First-principles data

DFT-LDA run on rock-salt SnTe, (001) slab, 9.4 Å thick layer (remark: doubtful: it includes the strain energy of another functional's geometry) finished: surface formation energy = 0.34 J/m²
PBE+D3 run on AlN, (11-20) slab, 9.3 Å thick layer finished: ionization energy = 5.84 eV; vs experiment: AlN (P63mc): ionisation energy = 9.5 eV (air-exposed epitaxial film, unchanged after sputter and anneal, synchrotron ARUPS)
DFT (PBE) run on YZnPO [R-3m, No. 166] finished: calculated direct gap Eg,dir = 1.490 eV
r2SCAN+D4 run on ordered Mg0.5Zn0.5O [R-3m, No. 166], neutral fluorine interstitial, supercell of 28 atoms finished: total spin moment per cell = 1 Bohr magnetons, largest local spin magnetic moment μ_spin = 0.449 Bohr magnetons
MACE-MPA-0 (machine-learned potential) run on orthorhombic LaTaO4, (010) slab, 22.5 Å thick layer finished: surface formation energy = 0.69 J/m²
MACE-MPA-0 (machine-learned potential) run on VMnB2 [Amm2] finished: mean atomic volume = 8.6 Å³/atom
r2SCAN meta-GGA run on Cu3AlIn2O6 [C2/m], (010) surface, 4.7 Å film (remark: doubtful: it includes the strain energy of another functional's geometry) finished: surface formation energy = 1.24 J/m²
SevenNet-0 (machine-learned potential) run on ordered MgGa0.5Al1.5O4 [R-3m, No. 166] finished: mean atomic volume = 10.0 Å³/atom
PW91 run on Cd4Mg3ZnSe3Te5 [Pm] finished: directionally averaged hole effective mass (harmonic mean) = 0.293 m0
r2SCAN meta-GGA run on moganite (SiO2) [C2/c, No. 15], (001) slab, 13.7 Å thick layer finished: calculated direct gap Eg,dir = 2.650 eV; vs experiment: bulk SiO2 (P42/mnm): optical gap = 8.75 eV (single crystal, 290 K, optical absorption threshold)
DFT (PBE) run on ordered W0.5Mo0.5SSe, phosphorus-on-selenium substitution (next to 1 Mo and 2 W) in a sheet, 1 out of 12 finished: calculated largest energy gap near the Fermi level = 1.472 eV, calculated E_LUMO − E_HOMO = 0.000 eV
SevenNet-l3i5 (machine-learned potential) run on Fe4Co3Ni [P4/mmm, No. 123] (remark: doubtful: it relaxed to a cell whose proportions differ from the given one's by over 8%) finished: arithmetic mean of the Voigt and Reuss shear moduli = 69.78 GPa, Hill-averaged Young's modulus = 185.8 GPa, c11 = 220.2 GPa, c12 = 136.6 GPa, c13 = 182.8 GPa, c33 = 262.5 GPa
DFT (PBEsol) run on zinc-blende Si0.5Ge0.5 finished: mean atomic volume = 21.4 Å³/atom
DFT (PBEsol) run on zinc-blende HgTe, (110) slab, 6.9 Å thick layer finished: ionization energy = 4.89 eV; vs experiment: HgTe (F-43m): ionisation energy = 5.5 eV (photoelectric threshold)
AM05 run on Si2CGe [P3m1] (remark: doubtful: it includes the strain energy of another functional's geometry) finished: heat of formation = 0.35 eV atom⁻¹
DFT (PBEsol) run on Mg5S4Te [I-4m2] finished: calculated VBM–CBM gap = 1.59 eV
vdW-DF-cx run on VNbSe4 [P2/m, No. 10], isolated sheet, 2L finished: total magnetic moment per atom = 0.19 Bohr magnetons per atom
PBE+D3(BJ) run on WMoS4 [Pmmn], sheet, 1 layer finished: cleavage energy = 0.54 J/m²
DFT (PBE) run on rock-salt BaS [Fm-3m, No. 225], bromine-on-sulfur substitution, 1 out of 16 (remark: doubtful: it includes the strain energy of another functional's geometry) finished: ΔE_sub = 0.84 eV
MACE-MPA-0 (machine-learned potential) run on La3YO6 [P3m1, No. 156], neutral copper interstitial, 30-atom host supercell, chemical potentials taken from the elemental phases finished: E_form = 3.20 eV
MACE-MPA-0 (machine-learned potential) run on fergusonite YNbO4 finished: mean atomic volume = 12.9 Å³/atom; vs experiment: volume = 12.36 Å³/atom (diffraction)
r2SCAN meta-GGA run on Si12CN15 [P3, No. 143] finished: calculated largest energy gap near the Fermi level = 3.190 eV, calculated E_LUMO − E_HOMO = 1.752 eV
SevenNet-l3i5+D3(BJ) (machine-learned potential) run on La3ScO6 [R3, No. 146] finished: bulk elastic modulus = 113 GPa
DFT-LDA run on ordered ZnS0.5Se0.5 [P3m1, No. 156] finished: mean atomic volume = 20.2 Å³/atom
DFT (PBEsol) run on GeSb2Te4 [R-3m, No. 166], neutral tellurium vacancy (next to 3 Ge and 3 Te), 28-atom host supercell, chemical potentials taken from the elemental phases finished: E_form = 0.99 eV
HSEsol run on ordered In0.5Ga0.5P0.5As0.5 [P3m1, No. 156], (11-20) slab, 4.1 Å thick layer finished: ionization energy = 6.05 eV
DFT-LDA run on alpha-GeSe [Pnma, No. 62], isolated sheet, 1L nanosheet finished: calculated VBM–CBM gap = 1.09 eV; vs experiment: GeSe (Pnma): band gap = 1.26 eV (nanostructure, 4 layers, diffuse reflectance)
DFT (PBEsol) run on Pd2HgTe3 [P-3m1, No. 164] finished: heat of formation = -0.29 eV atom⁻¹
PBE+D3(BJ) run on clinocervantite (SbO2), (001) slab, 9.1 Å thick layer (remark: doubtful: it includes the strain energy of another functional's geometry) finished: surface formation energy = 1.41 J/m²
DFT (PBE) run on Pb2SeS [P4/mmm] finished: mean atomic volume = 29.0 Å³/atom
DFT (PBE) run on Mg3Li2Au [P-3m1], (10-10) surface, 4.0 Å film finished: vacuum work function = 2.34 eV
DFT (PBE) run on Na3Li3Cl4I2 [P2/m], neutral Na vacancy (next to 3 Cl and 3 I), 24-atom cell (remark: doubtful: the moment doesn't fit the electron count, so bands are partly filled on this k-mesh) finished: total spin moment per cell = 0.556 Bohr magnetons, largest local spin magnetic moment μ_spin = 0.180 Bohr magnetons